{"compound": "orthorhombic TiCaN2 (010) surface", "space_group": "Pmmn", "method": "r²SCAN", "γ_surf [J/m^2]": 1.28}
{"compound": "NiGaO3", "space_group": "Pna21", "method": "r2SCAN+U", "volume [Å³ per atom]": 9.8}
{"compound": "rhombohedral RuHfCu2S5", "space_group": "R3m", "method": "r2SCAN+rVV10", "density ρ [g/cm3]": 5.92, "formation energy with respect to competing phases [meV per atom]": 88, "cohesive energy (E_coh) [eV per atom]": 4.95, "D(EF) [per eV per atom]": 0.39}
{"compound": "orthorhombic Ga2Ru3MnZr6O2", "space_group": "Imm2", "method": "r²SCAN", "E_f [eV per atom]": -1.24}
{"compound": "LaMn2SiC", "space_group": "Cmcm", "system": "(112) surface", "method": "r²SCAN", "work function φ [eV]": 3.56}
{"compound": "orthorhombic Cr2P (dichromium phosphide)", "space_group": "Pnma", "system": "(101) facet", "method": "r²SCAN", "γ_surf [J/m^2]": 1.38}
{"compound": "LaCo2B2", "space_group": "I4/mmm", "method": "r²SCAN", "volume [Å³ per atom]": 13.2}
{"compound": "monoclinic HfInSbS5", "space_group": "P2_1/m", "method": "r2SCAN+rVV10", "calculated VBM–CBM gap [eV]": 0.96}
{"compound": "monoclinic ScLa3Ge3", "space_group": "C2/c", "method": "r²SCAN", "total magnetic moment per atom [μB/atom]": 0.00}
{"compound": "orthorhombic SnPd4Co4Ge3", "space_group": "Amm2", "system": "double counting: fixed, bands: pbesol, kelvin: 600", "method": "PBEsol+DMFT at 600 K with a fixed double counting", "magnetic-ion character at the poorer band edge in DMFT, set to 0 if gapless or if a wide band determines the gap [%]": 0.00}
{"compound": "Cu10In4Ga5AlS20", "space_group": "I-4", "method": "r²SCAN", "modulus of rigidity [GPa]": 33, "Young's modulus E [GPa]": 88}
{"compound": "La4H7", "space_group": "P-43m", "method": "r²SCAN", "weight fraction released as H2 in the first step [%]": 1.25}
{"compound": "monoclinic YNbO4 (yttrium niobate)", "space_group": "P2/c", "method": "HSE", "calculated direct band gap [eV]": 5.33, "calculated fundamental gap including spin–orbit effects [eV]": 4.97, "observed": "YNbO4 (C2/c): band gap 4.1 eV, optical gap 4.4 eV (at an unstated temperature, from Tauc plots of transmittance, on a single crystal)"}
{"compound": "trigonal Ru2SrO6 (10-11) surface", "space_group": "P-31m", "method": "r²SCAN", "γ_surf [J/m^2]": 0.87}
{"compound": "tetragonal NiAs2O4", "space_group": "P4_2/mbc", "method": "r2SCAN+U", "volume [Å³ per atom]": 13.8}
{"compound": "orthorhombic Cu4Ti3Ca3", "space_group": "Imma", "method": "r²SCAN", "E_f [eV per atom]": -0.09}
{"compound": "orthorhombic In3Cd2Pt2 (010) surface", "space_group": "Cmc2_1", "method": "r²SCAN", "work function φ [eV]": 4.15}
{"compound": "monoclinic tridymite (silicon dioxide)", "space_group": "Cc", "method": "PBE0", "calculated direct band gap [eV]": 8.20, "density ρ [g/cm3]": 2.16, "formation energy with respect to competing phases [meV per atom]": -374, "observed": "SiO2 (P42/mnm): optical gap 8.75 eV (single crystal, 290 K, optical absorption threshold); SiO2 (hexagonal): density 2650 kg/m³, or 2.65 g/cm³ (298 K)"}
{"compound": "TcCo2Ru", "space_group": "P3m1", "method": "r²SCAN", "remark": "the magnetic order is undecided", "site magnetic moment (max.) [μB]": 1.97, "saturation magnetization [T]": 0.79, "magnitude of the spin polarization at the Fermi level [%]": 43, "energy gain of the FM state over the most stable alternative spin configuration [meV per magnetic atom]": 0.8}
{"compound": "tetragonal Au2V5Nb (210) surface", "space_group": "P-4m2", "method": "r²SCAN", "work function φ [eV]": 4.16}
{"compound": "trigonal Mn3Ti2Sb", "space_group": "P-3m1", "method": "r²SCAN", "bulk elastic modulus [GPa]": 93}
{"compound": "hexagonal Mn2TcC", "space_group": "P6_3/mmc", "method": "r²SCAN", "site magnetic moment (max.) [μB]": 2.25, "saturation magnetization [T]": 0.00, "magnitude of the spin polarization at the Fermi level [%]": 0.00, "energy gain of the FM state over the most stable alternative spin configuration [meV per magnetic atom]": -12.3}
{"compound": "orthorhombic HfO2 (hafnia)", "space_group": "Pbcn", "method": "r2SCAN+U", "calculated VBM–CBM gap [eV]": 5.29, "observed": "HfO2 (amorphous): band gap 5.7 eV (electron energy loss spectroscopy)"}
{"compound": "Ca2Y2O5", "space_group": "R-3m", "method": "r²SCAN", "total magnetic moment per atom [μB/atom]": 0.00}
{"compound": "monoclinic Pb3CdZn2O12H6", "space_group": "P2_1/c", "method": "r2SCAN+rVV10", "density ρ [g/cm3]": 7.38, "formation energy with respect to competing phases [meV per atom]": 4, "cohesive energy (E_coh) [eV per atom]": 3.80}
{"compound": "monoclinic Ga2In3Cu3P2S6 (001) surface", "space_group": "Cm", "method": "r2SCAN+rVV10", "γ_surf [J/m^2]": 0.72}
{"compound": "monoclinic MoMgLiN3", "space_group": "Cc", "method": "r²SCAN", "E_f [eV per atom]": -0.80}
{"compound": "orthorhombic Fe3Ni3O8", "space_group": "Imma", "method": "r2SCAN+U", "E_f [eV per atom]": -1.44}
{"compound": "monoclinic CoMnY2Si2", "space_group": "P2_1/m", "method": "r²SCAN", "total magnetic moment per atom [μB/atom]": 0.00}
{"compound": "Ca2LuY2Co5C5", "space_group": "P42/mmc", "method": "r²SCAN", "density ρ [g/cm3]": 5.65, "cohesive energy (E_coh) [eV per atom]": 5.43, "D(EF) [per eV per atom]": 0.456}
{"compound": "monoclinic Co4Si3", "space_group": "P2_1", "method": "r²SCAN", "remark": "the magnetic order is undecided", "site magnetic moment (max.) [μB]": 1.97, "saturation magnetization [T]": 0.30, "magnitude of the spin polarization at the Fermi level [%]": 17, "energy gain of the FM state over the most stable alternative spin configuration [meV per magnetic atom]": 0.0}
{"compound": "tetragonal CuIrTi6", "space_group": "P4/mmm", "method": "r²SCAN", "remark": "the magnetic order is undecided", "site magnetic moment (max.) [μB]": 1.10, "saturation magnetization [T]": 0.58, "magnitude of the spin polarization at the Fermi level [%]": 6, "energy gain of the FM state over the most stable alternative spin configuration [meV per magnetic atom]": 0.0}